Simulation summary

According to WC, the (001) surface plane of disodium sulfate-V (15.4 Å film) has an IP of 6.84 eV. According to DFT-PBEsol, the (110) surface plane of ZrTiN₂ (#123) (4.4 Å film) has an average nearest-neighbor distance of 2.113 Å, a vertical distance between the film's topmost and bottommost nuclei of 2.247 Å and a shortest interatomic distance of 2.058 Å. At the DFT-PBE level, the (100) surface plane of LiCoAs (#129) (5.6 Å film) shows a density of states within about 0.2 eV of the Fermi energy of 0.638 states/eV per atom, a spin polarisation in the vicinity of the Fermi level of -31.86 % and a highest spin magnetic moment among all atomic sites of 0.484 Bohr magnetons. At the optB86b-vdW level, a two-dimensional (2D) nanosheet of BiSbTe₃ (#160) (3 layers) (remark: doubtful) shows an IP of 4.85 eV. At the r2SCAN+D3(BJ) level, 3R-tungsten(IV) sulfide (#160) shows a V/N of 18.0 Å³/atom. As measured, it has a volume of 17.74 Å³/atom (diffraction). According to r2SCAN+D3(BJ), the (11-20) surface of InAl2N2As (P3m1) (5.2 Å film) has an electron affinity χ of 4.54 eV. According to DFT-PBE, the (100) surface plane of GeSiO₄ (#113) (6.5 Å film) (remark: doubtful: it includes the strain energy of another functional's geometry) has a surface energy γ of 0.89 J m-2. At the DFT-PBE level, BaCuZnAs₂ (#119) shows a formation energy per atom of -0.57 eV/atom. At the PBE+D3 level, the (100) surface plane of tetragonal perovskite barium lead oxide (6.0 Å film) shows an electron affinity χ of 4.68 eV. According to r2SCAN+rVV10, a neutral O vacancy in CaCrO4 (I41/amd) (36-atom cell, from the pure elements) (remark: doubtful: it includes the strain energy of another functional's geometry) has an E_form of 4.13 eV. According to DFT-PBEsol, the (001) surface plane of RuPd₂NiGe₂ (#115) (12.8 Å film) has an average nearest-neighbor distance of 2.468 Å, a vertical distance between the film's topmost and bottommost nuclei of 10.70 Å and a shortest interatomic distance of 2.427 Å. At the DFT-PBEsol level, the (100) surface plane of PtNiAl₂ (#31) (8.2 Å film) shows a density of states within about 0.2 eV of the Fermi energy of 0.422 states/eV per atom. At the PET-OMAD-S+D3(BJ) (machine-learned potential) level, the (110) surface plane of ScAlN₂ (#123) (12.8 Å film) shows a surface energy γ of 1.78 J m-2. According to DFT-PBE, SnSi₃S₈ (#5) (remark: doubtful) has a directionally averaged hole effective mass (harmonic mean) of 1.925 m₀. At the DFT (LDA) level, MgMn₆SnGe₅ (#187) shows a magnetic moment of 0.91 μ_B/atom. According to DFT-PBE, GeAlAsSe (#123) has a formation energy per atom of -0.20 eV/atom. According to DFT-PBE, the (010) surface plane of Li₂PdO₂ (#71) (7.6 Å film) has an average nearest-neighbor distance of 1.941 Å, a vertical distance between the film's topmost and bottommost nuclei of 5.683 Å and a shortest interatomic distance of 1.895 Å. According to SevenNet-0 (machine-learned potential), the (010) surface of HfZrO4 (Pc) (10.1 Å film) has a surface energy γ of 1.47 J m-2. At the HSEsol level, the (101̄0) surface plane of cadmoselite (cadmium(II) selenide) (14.8 Å film) shows an electron affinity χ of 4.30 eV. In the lab, CdSe (P63mc) shows an electron affinity of 4.95 eV (approximate value). At the DFT-PBEsol level, a neutral N vacancy (site 5 of 8) in Ge2SiN4 (Pm) (28-atom cell) shows a computed largest gap near E_F of 1.145 eV and a computed gap between the highest occupied and lowest unoccupied levels of 0.000 eV. At the DFT-PBE level, RuCoGaAl (#99) shows a bulk modulus B of 189 GPa. According to DFT-PBE, the (112̄0) surface plane of CuPt-ordered In₂PAs (8.5 Å film) has an IP of 5.00 eV. According to DFT-PBE, CoAgCu₂ (#123) (remark: without LO-TO splitting) has a maximum zone-center phonon frequency (no LO-TO splitting) of 235 cm^-1. At the DFT-PBEsol level, the (110) surface plane of L10 PdPt (9.7 Å film) shows a workfunction of 5.47 eV.